Computed values

Crystal & Symmetry & Method & Result & measured \\
\hline
zinc-blende BP & F-43m & DFT-PBE & lattice constant a 4.549 Å & a = 4.538 Å (sphalerite, 298 K, low-temperature form) \\
sphene (calcium titanosilicate) & No. 15 & RPBE & lattice constant a 6.758 Å; b lattice parameter 8.826 Å; unit-cell parameter c 7.197 Å; β angle 114.28 deg & - \\
Na2Te & Fm-3m & LAK & lattice constant a 7.276 Å & a = 7.31 Å (fluorite, X-ray diffraction) \\
orthorhombic dicalcium cuprate (Ca$_{2}$CuO$_{3}$) & No. 71 & revTPSS & lattice constant a 3.246 Å; b lattice parameter 3.797 Å; unit-cell parameter c 12.129 Å & a = 3.259, b = 3.779, c = 12.239 Å (diffraction, on the paper's own axes) \\
Li(H2SeO3)(HSeO3) & Pc & AM05 & lattice constant a 5.522 Å; b lattice parameter 8.180 Å; unit-cell parameter c 7.059 Å; β angle 122.53 deg & - \\
B2 RhSc & - & BEEF-vdW & lattice constant a 3.238 Å & a = 3.206 Å (experimental lattice constant quoted from earlier work) \\
La3Te4 & I-43d & HSEsol & lattice constant a 9.551 Å & a = 9.634 Å (Th3P4 type) \\
Be$_{3}$Al$_{2}$Si$_{6}$O$_{18}$ beryl & - & r²SCANh & lattice constant a 9.194 Å; unit-cell parameter c 9.193 Å & a = 9.21, c = 9.17 Å (beryl, emerald variety) \\